When a neutral Cd self-interstitial (Cd_{i}) in Cd3SSeTe (space group P3m1) (36-atom cell, from the pure elements) is calculated with PBE, the energy of formation is 1.38 eV.

We ran r2SCAN on HfPdSi (001) (space group Pnma) (11.3 Å film) and found that its average nearest-neighbor distance is 2.558 Å, its geometric slab thickness excluding atomic radii is 9.912 Å and its min. internuclear distance is 2.446 Å.

We ran MACE-MPA-0 (machine-learned potential) on Ru2PtNi (space group P4mm) and found that its heat of formation is 0.03 eV/atom.

When fluorite-type AuIn2 (110) (4.6 Å film) is calculated with PBEsol, the average nearest-neighbor distance is 2.825 Å, the geometric slab thickness excluding atomic radii is 2.461 Å and the min. internuclear distance is 2.825 Å.

We ran LDA on HfTi2 (space group C2/m) (remark: doubtful: it includes the strain energy of another functional's geometry) and found that its heat of formation is 0.07 eV/atom.

We ran LDA on Rh2CdPb3 (space group Fmm2) and found that its atomic volume is 20.3 A^3/atom.

When Ti2NCl (10-10) (space group P-3m1) (10.5 Å film) is calculated with PBEsol, the average nearest-neighbor distance is 2.130 Å, the geometric slab thickness excluding atomic radii is 10.59 Å and the min. internuclear distance is 2.003 Å.

When a neutral Sb vacancy (V_{Sb}) (site 5 of 6) in InGa3Al2Sb6 (space group P3m1) (36-atom cell) is calculated with PBE, the calculated energy gap between occupied and unoccupied states is 0.000 eV.

We ran PBEsol on a (111) film of Na2S (about 11 Å thick, with K for the outermost Na) and found that its electron affinity (EA) is 0.87 eV.

We ran PBEsol on Mn2CoAl (space group F-43m) (remark: doubtful) and found that its largest local magnetic moment (spin contribution) is 2.377 μB.

We ran PBE on the (11-20) surface of LuSi2 (space group P6/mmm) (4.1 Å film) and found that its surface formation energy is 0.91 J/m2.

When a substitutional As impurity at the S site (As_{S}) (next to 3 Cr) in MoCrS4 (space group P-6m2) (25% As) is calculated with LDA (remark: doubtful: the moment doesn't fit the electron count, so bands are partly filled on this k-mesh), the calculated energy gap between occupied and unoccupied states is 0.000 eV.

We ran PBEsol+D3 on zinc-blende ZnS (110) (space group F-43m) (9.6 Å film) and found that its surface formation energy is 0.84 J/m2.

When W3Mo2 (001) (space group C2/m) (5.0 Å film) is calculated with PET-OMat-S (machine-learned potential), the surface formation energy is 3.18 J/m2.

We ran PET-OMAD-S+D3(BJ) (machine-learned potential) on InSbSeTe2 (space group R3m) and found that its bulk modulus B is 53 GPa.

We ran PBE on CoNiCu (space group P3m1) and found that its total magnetic moment per atom is 0.73 Bohr magnetons per atom.

In experiments on BaH2 (Pnma), the formation enthalpy is -178.7 kJ/mol, or -0.6174 eV/atom (298 K, standard enthalpy quoted from the National Bureau of Standards tables). We ran PET-OMat-S (machine-learned potential) on cotunnite-type BaH2 and found that its heat of formation is -0.52 eV/atom.

We ran PBEsol on GaAlNP (space group P3m1) and found that its lattice parameter a is 3.459 Å, its lattice parameter c is 5.802 Å, its mass density is 3.914 g cm⁻³, its average nearest-neighbor distance is 2.058 Å and its min. internuclear distance is 1.975 Å.

We ran LDA on SnMoSSe3 (space group Cm) (remark: doubtful: it includes the strain energy of another functional's geometry) and found that its heat of formation is -0.29 eV/atom.

We ran PBE on Li2MnCoP2 (space group P-4m2) and found that its lattice parameter a is 3.705 Å and its lattice parameter c is 5.884 Å.

We ran PBE on a (100) film of PdSi (about 11 Å thick) and found that its lattice parameter a is 3.466 Å, its unit-cell edge length b is 6.200 Å, its average nearest-neighbor distance is 2.432 Å and its vertical distance between the top and bottom atoms is 10.15 Å.

In the lab, Mg (P63/mmc) shows a work function of 3.61 eV (contact potential difference). When fcc Mg (311) (8.1 Å film) is calculated with r2SCAN, the work function is 3.69 eV.

We ran EAM (force field) on TiTa (010) (space group Cmmm) (18.6 Å film) and found that its surface formation energy is 1.65 J/m2.

When Al2GaAs3 (100) (space group I-4m2) (6.0 Å film) is calculated with TPSS, the electron affinity (EA) is 4.98 eV.

When PdNiGe2 (100) (space group Pmn21) (3.6 Å film) is calculated with PBE, the surface formation energy is 1.01 J/m2.

When chalcopyrite CuBSe2 is calculated with LDA, the atomic volume is 16.2 A^3/atom.

We ran HSE06 on HfZr2TiS8 (space group Amm2) and found that its calculated smallest valence-to-conduction band gap at the same k-point is 1.979 eV.

Experimentally, GeO2 (amorphous) has a formation enthalpy of -128.3 kcal/mol, or -1.855 eV/atom (298 K, glass). We ran PBE on beta-quartz GeO2 and found that its heat of formation is -1.48 eV/atom.

We ran MACE-MPA-0 (machine-learned potential) on Co2NiSi6 (001) (space group Immm) (22.5 Å film) and found that its surface formation energy is 1.52 J/m2.

When Si4SnGe3 (space group P-43m) is calculated with PBE, the atomic volume is 23.4 A^3/atom.

We ran LAK on a neutral Ga vacancy in Hf5Ga3 (space group P63/mcm) (32-atom cell) and found that its electronic DOS in a window of about ±0.4 eV centered on the Fermi energy is 0.712 states/eV per atom.

We ran HSE06 on Bi substituting for Se in a sheet of WSSe (14.3% Bi) (remark: doubtful) and found that its VBM depth below vacuum is 5.01 eV.